Simulation summary

Co2Ag2In3Al3 (space group Pm, no. 6) (under biaxial strain of -4.5% in the (001) plane) was studied in DFT-PBE, where its DOS within ~0.2 eV of E_F equals 0.399 states/eV per atom.
Within DFT-PBE, beta-FeB (+1.5% strain applied along the [010] axis) is found to have a volume of 8.0 A^3/atom. When unstrained FeB (Pnma) is measured, the volume is 8.23 Å³/atom (300 K, diffraction).